Calculated properties

Compound & Space group & expt. & Theory & Remark & Atomic volume [A^3/atom] \\
\hline
Ti4RuAg & P4/mmm, No. 123 & - & PET-OMat-S (machine-learned potential) & - & 16 \\
double perovskite strontium magnesium molybdate & I4/m, No. 87 & Sr2MgMoO6 (P-1): volume = 12.27 Å³/atom (diffraction) & PBEsol & - & 12 \\
HfAg2 & P6/mmm, No. 191 & - & r2SCAN & - & 18 \\
Mo2RuNi & I4/mmm, No. 139 & - & r2SCAN & - & 14 \\
Ga2PSb & R3m, No. 160 & - & r2SCAN+rVV10 & - & 24 \\
Zr6CuSi2 & P-62m, No. 189 & - & HSE06 & - & 20 \\
Ni3SbSn2 & P6/mmm, No. 191 & - & SevenNet-l3i5 (machine-learned potential) & - & 18 \\
NiAg8 & I4/mmm, No. 139 & - & SOGGA & - & 16 \\
Zr3IrZnNiAl3 & P-6 & - & PET-OMat-S (machine-learned potential) & doubtful: it relaxed to a cell whose proportions differ from the given one's by over 8% & 17 \\
Sn4P5N3 & R3, No. 146 & - & PBEsol & - & 17 \\
Hf2TaC3 & I4/mmm, No. 139 & - & r2SCAN+SOC & - & 12 \\
V3ZrS5Te3 & P3m1, No. 156 & - & rVV10 & - & 22 \\
BaLaTe2 & R-3m & - & SevenNet-0 (machine-learned potential) & - & 39 \\
Cd2I3Cl3 & C2, No. 5 & - & HSE06 & - & 48 \\
Sr2CuPdAl6 & Amm2 & - & r2SCAN+SOC & - & 21 \\
Ba2H3I & P-3m1, No. 164 & - & LAK & - & 25 \\